First-principles data

Formula & Space group & System & Theory & Remark & Calculated VBM–CBM gap [eV] & experiment \\
\hline
tetragonal Mn3Rh3Sn2 & P4mm, No. 99 & - & GGA-PBEsol & - & 0.00 & - \\
tetragonal Hf2GeSiO8 & I-4, No. 82 & - & mBJ & - & 6.17 & - \\
rhombohedral MgZnO2 & R-3m, No. 166 & - & HSE06@PBE & - & 4.75 & Mg0.5Zn0.5O (alloy): band gap = 4.5 eV (film) \\
tetragonal Bi2CrCoO6 & P4mm, No. 99 & - & GGA-PBE & - & 0.00 & - \\
orthorhombic Pb2ScNbO6 (lead scandium niobate) & Amm2, No. 38 & on the lattice of Pb2InNbO6 & HSE & - & 3.90 & unstrained Pb2ScNbO6 (alloy, Pm-3m): band gap = 3.2 eV (optical absorption edge) \\
hexagonal Y2Si3O9 & P63/mcm, No. 193 & - & LDA & - & 4.58 & - \\
trigonal MgHgTe2 & P3m1, No. 156 & - & GW (G₀W₀@LDA) & - & 0.68 & - \\
D022 TaGa3 & - & at 6 GPa & GGA-PBE & - & 0.00 & - \\
trigonal In2GaP2As & P3m1, No. 156 & - & PBE0 & - & 1.29 & - \\
Sc2GaAl3N6 & Cm & +1% uniaxial strain along [100] & GGA-PBEsol & - & 1.49 & - \\
tetragonal KLiSnN2 & P-4m2, No. 115 & +1% biaxial strain in the (100) plane & HSE06@PBE & - & 1.48 & - \\
orthorhombic BaNiF4 (barium nickel fluoride) & Cmc21, No. 36 & -0.75% uniaxial strain along [100] & GGA-PBEsol & - & 0.76 & - \\
orthorhombic KLaTi2O6 & Amm2, No. 38 & +0.5% biaxial strain in the (001) plane & PW91 & - & 1.96 & - \\
MnBi2Te4 & - & freestanding sheet & RPBE & - & 0.74 & - \\
HfVS2Se2 & - & freestanding sheet & GGA-PBEsol & - & 0.00 & - \\
ZrPtS2Se2 & P-3m1 & - & GGA-PBE & doubtful: the gap is so narrow that the bands may be crossed or inverted & 0.09 & - \\
rhombohedral Ir4Cd & R-3m, No. 166 & -1.5% biaxial strain in the (0001) plane & r²SCAN & - & 0.00 & - \\
La3Ag & P63/mmc & at 2 GPa & GGA-PBEsol & - & 0.00 & - \\
CuAu-ordered GaAlN2 & P-4m2, No. 115 & - & HSE06@PBE & - & 4.18 & - \\
vacancy-ordered double perovskite potassium hexachlorotitanate & Fm-3m, No. 225 & - & GW (G₀W₀@PBE) & - & 4.62 & - \\
Al2O3 & Pbcn & - & LDA & - & 5.56 & Al2O3 (α, corundum, R-3c): band gap = 8.75 eV \\
monoclinic CdSnO2 & P21/m, No. 11 & at 9 GPa & HSE06@PBE & - & 0.60 & - \\
CoNiSi4 & R-3m & +2% biaxial strain in the (10-10) plane & GGA-PBE & - & 0.00 & - \\
SnSi7 & Cm & +1.5% uniaxial strain along [100] & GGA-PBEsol & doubtful: the gap is so narrow that the bands may be crossed or inverted & 0.07 & - \\
trigonal PtSi2C2Sn & P3m1, No. 156 & - & rSCAN & doubtful: so small a gap may close between the k-points & 0.07 & - \\
orthorhombic YNiC2 & Amm2, No. 38 & -3% biaxial strain in the (001) plane, other dimensions held & r²SCAN & - & 0.00 & - \\
cubic CsLi2Sb & Fm-3m, No. 225 & - & PBE+D4 & - & 0.71 & - \\
monoclinic Co3Pd & C2/m, No. 12 & on the lattice of Co3Cu & GGA-PBE & - & 0.00 & - \\
orthorhombic InGaPSb & Pmm2, No. 25 & +1.6% biaxial strain in the (010) plane & LDA & - & 0.00 & - \\
cubic LaPt4In & F-43m, No. 216 & +0.5% biaxial strain in the (001) plane & PW91 & - & 0.00 & - \\
rhombohedral SnCdTe2 & R-3m, No. 166 & - & LDA (VWN) & - & 0.00 & - \\
trigonal HgMg3S4 & P3m1, No. 156 & - & HSE06@PBE & - & 2.20 & - \\